SevenNet-l3i5 (machine-learned potential) predicts that trigonal MoP₄Ta₂W (P3m1, #156) (remark: without LO-TO splitting) has a highest Γ-point phonon frequency of 404 cm-1.
GGA-PBEsol gives beta-AlLi (under biaxial strain of +1.5% in the (001) plane) (remark: without LO-TO splitting) a highest Γ-point phonon frequency of 366 cm-1.
PET-OMat-S (machine-learned potential) gives SiGe (R-3m) (+3% biaxial strain in the (10-10) plane) (remark: without LO-TO splitting) a highest Γ-point phonon frequency of 458 cm-1. In the lab, Si0.5Ge0.5 (diamond-type random alloy, Fd-3m) shows a highest zone-centre phonon of 490 cm⁻¹ (film, 300 K, Raman scattering).
PET-OMat-S (machine-learned potential) predicts that Ag3Zn (Pm-3m) (remark: without LO-TO splitting) has a highest Γ-point phonon frequency of 160 cm-1.
PET-OMat-S (machine-learned potential) predicts that rhombohedral Al₂As₄Ga₃Sb (R3m, #160) (remark: without LO-TO splitting) has a highest Γ-point phonon frequency of 350 cm-1.
MACE-MPA-0 (machine-learned potential) gives orthorhombic AgCo₃ (Imm2, #44) (remark: without LO-TO splitting) a highest Γ-point phonon frequency of 242 cm-1.
GGA-PBE gives an ultrathin sheet of MoS₂ (remark: without LO-TO splitting) a highest Γ-point phonon frequency of 459 cm-1.
MACE-MPA-0 (machine-learned potential) gives an ultrathin sheet of InSbSe₃ (remark: without LO-TO splitting) a highest Γ-point phonon frequency of 221 cm-1.
GGA-PBEsol gives NiO (P63mc) (on the lattice of ZnO) (remark: without LO-TO splitting) a highest Γ-point phonon frequency of 414 cm-1. As measured, unstrained NiO (R-3m) has a highest zone-centre phonon of 398.6 cm⁻¹ (295 K, infrared reflectivity).
PET-OMAD-S (machine-learned potential) predicts that InGa5Sb2As4 (Pm) (remark: without LO-TO splitting) has a highest Γ-point phonon frequency of 245 cm-1.
Stillinger-Weber (force field) gives monoclinic HgTe₄Zn₃ (Cm, #8) (remark: without LO-TO splitting) a highest Γ-point phonon frequency of 272 cm-1.
GGA-PBEsol predicts that orthorhombic Hf₂O₉Pb₃Zr (Pmm2, #25) (remark: without LO-TO splitting) has a highest Γ-point phonon frequency of 724 cm-1.
rVV10 gives trigonal SnTe₄Zr (P3̄m1, #164) (remark: without LO-TO splitting) a highest Γ-point phonon frequency of 195 cm-1.
PET-OMat-S (machine-learned potential) gives monoclinic GeNiPdSi (Pm, #6) (remark: without LO-TO splitting) a highest Γ-point phonon frequency of 384 cm-1.
r²SCAN predicts that SnTiSi2O8 (Cmmm) (remark: without LO-TO splitting) has a highest Γ-point phonon frequency of 869 cm-1.
GGA-PBEsol predicts that orthorhombic Al₂InN₅Sc₂ (Immm, #71) (remark: without LO-TO splitting) has a highest Γ-point phonon frequency of 718 cm-1.
GGA-PBE predicts that tetragonal N₃Ta₂Zr (I4/mmm, #139) (remark: without LO-TO splitting) has a highest Γ-point phonon frequency of 564 cm-1.
PET-MAD-S 1.6 (machine-learned potential) predicts that CuPt-ordered InGaSb2 (R3m) (remark: without LO-TO splitting) has a highest Γ-point phonon frequency of 205 cm-1.
PET-OMAD-S (machine-learned potential) predicts that rhombohedral Cd₂Pb₂S₅Sn (R3m, #160) (remark: without LO-TO splitting) has a highest Γ-point phonon frequency of 238 cm-1.
GGA-PBEsol gives trigonal Al₂AsP (P3m1, #156) (remark: without LO-TO splitting) a highest Γ-point phonon frequency of 413 cm-1.
GGA-PBEsol predicts that cubic Cu₂O (Pn3̄m, #224) (+2% [111] uniaxial strain) (remark: without LO-TO splitting) has a highest Γ-point phonon frequency of 659 cm-1. Experiment gives unstrained Cu2O (cuprite, Pn-3m) a highest zone-centre phonon of 605 cm⁻¹ (single crystal, infrared reflectance with Kramers-Kronig transformation).
LDA gives cubic NiSi₂ (Fm3̄m, #225) (remark: without LO-TO splitting) a highest Γ-point phonon frequency of 343 cm-1.
r²SCAN predicts that trigonal BSi₂Ta (P3m1, #156) (using the TaBGe₂ cell parameters) (remark: without LO-TO splitting) has a highest Γ-point phonon frequency of 578 cm-1.
r²SCAN gives rocksalt HfN (remark: without LO-TO splitting) a highest Γ-point phonon frequency of 500 cm-1.
SevenNet-l3i5 (machine-learned potential) predicts that rhombohedral Al₂BaO₆Zr (R32, #155) (remark: without LO-TO splitting) has a highest Γ-point phonon frequency of 720 cm-1.
SevenNet-0 (machine-learned potential) predicts that L12-ordered CrPt₃ (remark: without LO-TO splitting) has a highest Γ-point phonon frequency of 136 cm-1.
PET-OMAD-S (machine-learned potential) gives Zn2PI (P-6m2) (remark: without LO-TO splitting) a highest Γ-point phonon frequency of 235 cm-1.
PET-OMat-S (machine-learned potential) predicts that Hf2MoCN2 (Imm2) (remark: without LO-TO splitting) has a highest Γ-point phonon frequency of 659 cm-1.
MEAM (force field) predicts that wurtzite AlN (P63mc) (+2.4% biaxial strain in the (11-20) plane, other dimensions held) (remark: without LO-TO splitting) has a highest Γ-point phonon frequency of 733 cm-1. When AlN (F-43m) is measured, the highest zone-centre phonon is 646 cm⁻¹ (film, infrared spectroscopic ellipsometry).
GGA-PBE gives Sn3Si2GeSe12 (P2) (at 2.5 GPa) (remark: without LO-TO splitting) a highest Γ-point phonon frequency of 421 cm-1.
PET-MAD-S 1.6 (machine-learned potential) predicts that monoclinic C₂Ge₄Si₅Zr (Pm, #6) (remark: without LO-TO splitting) has a highest Γ-point phonon frequency of 875 cm-1.
PET-OMAD-S (machine-learned potential) predicts that orthorhombic B₂InN₃ (Cmc2₁, #36) (under biaxial strain of -1.5% in the (100) plane) (remark: without LO-TO splitting) has a highest Γ-point phonon frequency of 1064 cm-1.